Simulation summary

compound  space group  case  functional  remark  result  experiment
CdZnI3Br  No. 1  -  SCAN0  -  theoretical energy gap 4.4 eV  -
In4NP3  No. 156  -  B1WC  doubtful: the k-mesh, or the interpolation on it, may be too coarse  theoretical direct gap E_g,dir 0.345 eV  -
NaAsH2  No. 8  -  PBE0  -  average volume per atom 17 Å³/atom  -
Ta  Im-3m  -  r²SCAN+SOC  -  average volume per atom 18 Å³/atom  volume = 18.01 Å³/atom (diffraction)
ZrNbSiC  No. 187  -  PET-MAD-S 1.6 (machine-learned potential)  -  average volume per atom 15 Å³/atom  -
gallium orthoniobate (GaNbO4)  No. 216  uniaxial strain ∥ [110]: +1.5%, transverse dimensions constant  r²SCANh  -  theoretical direct gap E_g,dir 6.388 eV  -
spinel magnesium indium selenide  -  -  r²SCAN  -  largest normal-mode wavenumber at the simulation cell's Brillouin-zone center 258.4 cm⁻¹  -
Cd2Hg2ZnSe5  No. 8  under biaxial strain of +1.5% in the (001) plane  HSE  -  average volume per atom 28 Å³/atom  -
lead disulfide (PbS2)  No. 140  -  HSE  -  lattice constant a 6.131 Å; cell length c 7.571 Å; crystallographic density D_x 6.332 g cm⁻³; average nearest-neighbor distance 2.412 Å; shortest S–X distance (X in the first shell) 2.072 Å; longest center-to-vertex distance in the S coordination polyhedron 2.072 Å  -
Rb3SeO4F  P-43m  -  B3PW91  -  theoretical energy gap 6.3 eV  -
Al3NP2  No. 156  -  GGA-PBEsol  without LO-TO splitting  highest-frequency Γ mode without LO–TO splitting 666 cm⁻¹  -
La2Ir2Ag  No. 71  in the unit cell of La2Ir2Cu  GGA-PBEsol  -  EPC constant λ 0.672; conduction-electron mean free path at 300 K 3.460 nm  -
MgLa3O  No. 221  -  HSE12s  -  lowest optical phonon frequency at Γ (imaginary shown as negative) 74.39 cm⁻¹  -
MgLuAlO4  No. 74  -  GGA-PBEsol  -  ΔH_f -3.0 eV per atom  -
Ta2NbIr  No. 123  -  PET-OMat-S (machine-learned potential)  -  lowest optical phonon frequency at Γ (imaginary shown as negative) 101.2 cm⁻¹  -
scheelite zirconium orthogermanate  -  -  r²SCAN  doubtful: it includes the strain energy of another functional's geometry  ΔH_f -2.8 eV per atom  -